Simulation summary

Ag₂PdO₂ [Immm, No. 71], +1% biaxial strain parallel to (010)
functional: r2SCAN
volume: 13.8 Å3/atom
experiment: unstrained Ag2PdO2 (Immm): volume = 13.56 Å³/atom (diffraction)

C₆H₁₈Cl₄P₂Si [P2₁/c, No. 14], pressure: 1 GPa
functional: r2SCAN+rVV10
calculated VBM–CBM gap: 4.87 eV

Ba2Au3Sn4As [P-4m2]
functional: PET-MAD-S 1.6 (machine-learned potential)
second-order elastic constant C44: 23.88 GPa
Poisson's ratio (Voigt–Reuss–Hill average): 0.354
vL (polycrystal): 3.084 km/s
polycrystalline shear wave velocity: 1.464 km/s
ΘD (elastic): 163.9 K

HfZrS₂Se₂ [C2/m, No. 12]
functional: rev-vdW-DF2
volume: 23.7 Å3/atom

SmScP₂ [R-3m, No. 166]
functional: WC
near-Fermi-level density of states (DOS, window half-width ≈ 0.2 eV): 3.351 states/eV per atom
mean carrier speed at the Fermi energy: 0.591 10⁵ m/s
degree of spin polarisation around EF: 94.48 %
highest spin moment of any atom: 5.326 Bohr magnetons

ordered Si₁.₅Ge₀.₅C [Cm, No. 8], +1.5% biaxial strain parallel to (001)
functional: PBEsol
calculated VBM–CBM gap: 0.00 eV

Ti2S3 [R-3]
functional: WC
near-Fermi-level density of states (DOS, window half-width ≈ 0.2 eV): 0.634 states/eV per atom

CsNa₂Bi [Fm-3m, No. 225]
functional: MACE-MPA-0 (machine-learned potential)
volume: 35.4 Å3/atom

V₃Si (trivanadium silicide) [I-42m, No. 121]
functional: r2SCAN
ρ: 5.697 g/cm^3
mean nearest-neighbour (NN) spacing: 2.384 angstrom
lattice parameter a: 9.344 angstrom
unit-cell parameter c: 4.832 angstrom
average distance from the V site to the atoms in its nearest-neighbour shell: 2.694 angstrom
experiment: V3Si (Pm-3n): density = 5.706 g/cm³ (X-ray)

Co₂Pt₂NiAl₅ [Amm2, No. 38]
functional: SCAN+rVV10
net magnetization: 0.19 μ_B/atom

MgCd₃SeTe₃ [P3m1, No. 156]
functional: AK13
hole effective mass (harmonic mean over directions): 0.473 mₑ

BeHgZn₂Se₄ [R3m, No. 160], +1% [0001] uniaxial strain
functional: PBEsol
calculated VBM–CBM gap: 0.29 eV

Sc2Ru3Co [R-3m]
functional: LDA
volume: 14.7 Å3/atom

Zn₂HgTe₃ [P1, No. 1]
functional: Stillinger-Weber (force field)
minimum optical phonon frequency ω_min at the Γ point (imaginary modes negative): 30.14 cm⁻¹

UVC₂ [Pnma, No. 62]
functional: PBEsol
near-Fermi-level density of states (DOS, window half-width ≈ 0.4 eV): 0.953 states/eV per atom

15R-zinc(II) sulfide [R3m, No. 160], +1.5% [0001] uniaxial strain
functional: Stillinger-Weber (force field)
strain energy Es: 0.879 meV/atom
uniaxial tensile stress (negative in compression): 0.941 GPa

MnNi₂In₃ [P4/mmm, No. 123], pressure: 3 GPa
functional: PBEsol+DMFT
max. long-lived d moment (PM state): 3.074 Bohr magnetons
maximum instantaneous local moment of a d shell: 3.313 Bohr magnetons

CrPt [Pmma, No. 51], -1% biaxial strain parallel to (001)
functional: PBEsol
volume: 13.1 Å3/atom

B1 zinc(II) oxide, +1.5% [001] uniaxial strain
functional: LDA+U
volume: 8.9 Å3/atom
experiment: unstrained ZnO (P63mc): volume = 11.90 Å³/atom (293 K, diffraction)

C₁₄H₆Br₂O₂ [P-1, No. 2], pressure: 6 GPa
functional: HSE06+D3(BJ)
volume: 9.3 Å3/atom
experiment: C14H6Br2O2 (P-1) at ambient pressure: volume = 11.91 Å³/atom (100 K, diffraction)

ordered Cd₀.₅Zn₀.₅S [Amm2, No. 38]
functional: r2SCAN
remark: doubtful: two programs disagree under PBEsol
optical constant k at λ = 193 nm: 1.732

TaCuTe₅ [Cmcm, No. 63]
functional: r2SCAN+rVV10
bulk modulus: 30 GPa

LaYFe₂CSi₂ [Cm, No. 8], uniaxial [010] strain of +2.4%, laterally clamped
functional: SevenNet-0 (machine-learned potential)
strain energy Es: 5.454 meV/atom
uniaxial tensile stress (negative in compression): 4.351 GPa

Sc2In2P3F3 [C2]
functional: PET-MAD-S 1.6 (machine-learned potential)
minimum optical phonon frequency ω_min at the Γ point (imaginary modes negative): 64.12 cm⁻¹